Calculated properties

formula & space group & case & functional & remark & result & measured \\
\hline
6H-ZnS & P63mc & Hg substituting for Zn (site 1 of 3), 16.7% Hg & HSE06 hybrid DFT & - & calculated largest gap near EF 1.991 eV; calculated ε(lowest unoccupied) − ε(highest occupied) 1.991 eV & undoped ZnS (6H, P63mc): band gap = 3.84 eV \\
3R β-CuCNS & R3m & Mn substituting for Cu, 1 in 8 & HSE06 hybrid DFT & - & calculated largest gap near EF 2.239 eV; calculated ε(lowest unoccupied) − ε(highest occupied) 0.539 eV; total spin magnetic moment of the cell 4 μ_B; maximum site-projected spin moment 3.849 μ_B & CuCNS (β, R3m): optical gap = 3.6 eV (p-type, absorption edge at 345 nm, diffuse reflectance) \\
Mg2AgAlS4 & #121 & - & LDA (VWN) & - & calculated largest gap near EF 2.180 eV; calculated ε(lowest unoccupied) − ε(highest occupied) 2.180 eV & - \\
CaZr2TeO8 & #65 & Cl substitutional on O (next to 1 Ca, 1 Te and 1 Zr), substituted fraction x = 1/16 & HSE06 hybrid DFT & doubtful & calculated largest gap near EF 2.056 eV & - \\
MgZn7S7Se & #156 & - & B1WC & - & calculated largest gap near EF 2.708 eV; calculated ε(lowest unoccupied) − ε(highest occupied) 2.708 eV & - \\
In2Ga3Al3P8 & Pm & Si substituting for Al (site 2 of 3), 1 in 6 & HSE06 hybrid DFT & doubtful: a missing or small moment may come from starting with too little spin, or none & calculated largest gap near EF 1.409 eV; total spin magnetic moment of the cell 0.000 μ_B; maximum site-projected spin moment 0.000 μ_B & - \\
Mg2OS & #59 & P substitutional on S, substituted fraction x = 1/8 & HSE06 hybrid DFT & - & calculated largest gap near EF 2.445 eV; calculated ε(lowest unoccupied) − ε(highest occupied) 1.246 eV; total spin magnetic moment of the cell 1 μ_B; maximum site-projected spin moment 0.444 μ_B & - \\
Sr4As2Te & #141 & neutral missing As atom, 28-site supercell & DFT (PBEsol) & doubtful & calculated largest gap near EF 0.604 eV & - \\
Cu6MnWSe8 & #115 & neutral missing Se atom (next to 3 Cu and 1 Mn), 32-site supercell & HSE06 hybrid DFT & - & calculated largest gap near EF 0.326 eV; calculated ε(lowest unoccupied) − ε(highest occupied) 0.266 eV; total spin magnetic moment of the cell 8 μ_B; maximum site-projected spin moment 4.343 μ_B & - \\
h-YInO3 & - & Ta substitutional on Y (site 2 of 2), substituted fraction x = 1/6 & optB86b-vdW & - & calculated largest gap near EF 1.780 eV; calculated ε(lowest unoccupied) − ε(highest occupied) 0.000 eV & undoped YInO3 (P63cm): band gap = 3.8 eV (powder, diffuse reflectance edge) \\
Mg11MnB4N12 & Amm2 & far pair & revPBE0 & - & calculated largest gap near EF 2.113 eV; calculated ε(lowest unoccupied) − ε(highest occupied) 2.113 eV; total spin magnetic moment of the cell 10 μ_B; maximum site-projected spin moment 4.102 μ_B & - \\
PbPdF4 & I4/mcm & neutral Pd interstitial, 24-atom cell & HSE06 hybrid DFT & - & calculated largest gap near EF 1.845 eV; calculated ε(lowest unoccupied) − ε(highest occupied) 1.845 eV & - \\
MgZnGa4O8 & #12 & neutral missing O atom (next to 3 Ga and 1 Zn), 28-site supercell & HSE06 hybrid DFT & - & calculated largest gap near EF 2.144 eV; calculated ε(lowest unoccupied) − ε(highest occupied) 2.144 eV & undoped Zn0.5Mg0.5Ga2O4 (alloy, spinel, Fd-3m): optical gap = 4.75 eV (single crystal, pseudo-direct, optical absorption) \\
Ag2ZnSnS4 & #121 & vanadium substitutional on Sn, substituted fraction x = 1/4 & DFT (PBEsol) & doubtful & calculated largest gap near EF 0.234 eV & - \\
hexagonal ZnTiO3 & - & - & optB88-vdW & - & calculated largest gap near EF 3.038 eV; calculated ε(lowest unoccupied) − ε(highest occupied) 3.038 eV & band gap = 3.1 eV \\
Mg3VO4 & Cmmm & Ca substituting for Mg (site 1 of 2), 1 in 12 & r2SCAN+D3(BJ) & - & calculated largest gap near EF 1.250 eV; calculated ε(lowest unoccupied) − ε(highest occupied) 1.250 eV & - \\
Al6As5Sb & #25 & - & HSE06 hybrid DFT & - & calculated largest gap near EF 1.512 eV; calculated ε(lowest unoccupied) − ε(highest occupied) 1.512 eV & - \\
Zn4Se3Te & Pmm2 & Sb substituting for Te, 1 in 4 & r2SCAN+D4 & doubtful: the moment doesn't fit the electron count, so bands are partly filled on this k-mesh & calculated largest gap near EF 0.991 eV; calculated ε(lowest unoccupied) − ε(highest occupied) 0.000 eV & - \\
Sn2TiO4 & #135 & Ca substitutional on Sn, substituted fraction x = 1/8 & HSE06 hybrid DFT & - & calculated largest gap near EF 1.524 eV; calculated ε(lowest unoccupied) − ε(highest occupied) 1.524 eV & undoped Sn2TiO4 (P42/mbc): band gap = 1.5 eV (powder, surface photovoltage spectroscopy) \\
Y2Sc3InN6 & #25 & - & DFT (PBEsol) & - & calculated largest gap near EF 0.370 eV; calculated ε(lowest unoccupied) − ε(highest occupied) 0.370 eV & - \\
tetragonal BaTiO3 & - & S substitutional on O (next to 1 Ti), 8.33% S substitution & HSE06 hybrid DFT & - & calculated largest gap near EF 2.966 eV; calculated ε(lowest unoccupied) − ε(highest occupied) 2.966 eV & undoped BaTiO3 (P4mm): band gap = 3.1 eV (powder, diffuse reflectance) \\
GeSi11 & R3 & - & RS-DDH & - & calculated largest gap near EF 0.857 eV; calculated ε(lowest unoccupied) − ε(highest occupied) 0.857 eV & - \\
CsAuH3 & #139 & Sr substitutional on Cs, substituted fraction x = 1/6 & HSE06 hybrid DFT & - & calculated largest gap near EF 2.460 eV; calculated ε(lowest unoccupied) − ε(highest occupied) 0.000 eV & - \\
TiP2S6 & #146 & neutral missing Ti atom, 36-site supercell & HSE06+D3(BJ) & - & calculated largest gap near EF 1.238 eV; calculated ε(lowest unoccupied) − ε(highest occupied) 0.437 eV; total spin magnetic moment of the cell 4 μ_B; maximum site-projected spin moment 0.308 μ_B & - \\